Calculations on Cr2S2BrCl [Pmm2] with r2SCAN+rVV10 yield a largest atomic moment of 2.77 μB, a magnetisation of 0.55 T and a lead of parallel spins over the best other order of 0.0 meV per magnetic atom.

With DFT (r2SCAN), we obtain for CsTl2F6 [Fm-3m] (nonmagnetic calculation) an energy of formation of -2.20 eV/atom.

Calculations on Zr4Cu3 [R-3m] with DFT (r2SCAN) yield a net moment of 0.30 μB/atom.

With DFT (PBE), we obtain for BaMnS3 [P63/mmc] a volume of 22.2 Å³/atom.

Calculations on SrGa2As2 [R-3m] with DFT (PBE) yield a computed band gap of 0.00 eV.

With DFT (r2SCAN), we obtain for GdRh5H3 [P31m] a largest atomic moment of 6.92 μB, a magnetisation of 0.74 T, a size of the spin polarisation at Fermi level of 4 % and a lead of parallel spins over the best other order of 1 meV per magnetic atom.

Calculations on CsWF7 [R3m] with DFT (PBE) yield a volume of 35.0 Å³/atom.

Calculations on LaIr3PbB [P6/mmm] with DFT (r2SCAN) yield a density of 14.81 g/cm³, an energy above competing phases of 72 meV/atom, a cohesive energy of 6.22 eV/atom and a states at Fermi level of 0.39 per eV per atom.

Calculations on ε-Zn(OH)2 with hybrid DFT (HSE06) yield a computed band gap of 4.93 eV.

With DFT (r2SCAN), we obtain for Ra2BaUO6 [P-1] a net moment of 0.00 μB/atom.

Calculations on AcCl2F [P63/mmc] with optB86b-vdW yield a volume of 25.0 Å³/atom.

Calculations on Ge2As2Te5 [P-3m1] with r2SCAN+D4 yield a density of 6.28 g/cm³ and an energy above competing phases of 35 meV/atom. As measured, Ge2As2Te5 (P-3m1) has a density of 6.3 g/cm³ (trigonal, X-ray density).

Calculations on LiBiF6 [R-3] with DFT (r2SCAN) yield a computed band gap of 3.73 eV.

Calculations on NbI3 [C2/m] with r2SCAN+rVV10 yield a volume of 36.4 Å³/atom.

Calculations on La2Ni5B4 [C2/m] with DFT (PBE) yield a density of 7.22 g/cm³, an energy above competing phases of 0 meV/atom, a cohesive energy of 5.68 eV/atom and a states at Fermi level of 0.46 per eV per atom.

Calculations on ordered Cd0.5Zn0.5S [P-4m2] with r2SCAN+rVV10 yield a density of 4.56 g/cm³, an energy above competing phases of 18 meV/atom and a cohesive energy of 3.14 eV/atom.

Calculations on Gd3Rh2IrSn3 [P-62m] with DFT (r2SCAN) yield a largest atomic moment of 7.11 μB, a magnetisation of 1.33 T, a size of the spin polarisation at Fermi level of 15 % and a lead of parallel spins over the best other order of 10 meV per magnetic atom.

With DFT (r2SCAN), we obtain for BaAgF4 [I4/mcm] a volume of 17.7 Å³/atom.

Calculations on LiGaS2 [Pmc21] with vdW-DF3-opt2 yield a volume of 19.9 Å³/atom. Measurements on LiGaS2 (Pna21) find a volume of 20.01 Å³/atom (diffraction).

Calculations on MgPo [F-43m] with HSEsol yield a computed least direct gap of 1.82 eV and a density of 5.36 g/cm³. When MgPo (NiAs type, P63/mmc) is measured, the density is 6.7 g/cm³ (calculated from lattice parameters).

With r2SCANh, we obtain for Mg2SiSe4 [Pnma] a computed band gap of 3.20 eV.

Calculations on UMoB4 [Cmmm] with DFT (r2SCAN) yield a shear modulus of 199 GPa and a Young's modulus of 463 GPa.

Calculations on Np2Se4S [P42/nmc] with r2SCAN+rVV10 yield a net moment of 1.00 μB/atom.

Calculations on BeCoF6 [R-3] with r2SCAN+U yield a largest atomic moment of 0.88 μB, a magnetisation of 0.00 T and a lead of parallel spins over the best other order of -1 meV per magnetic atom.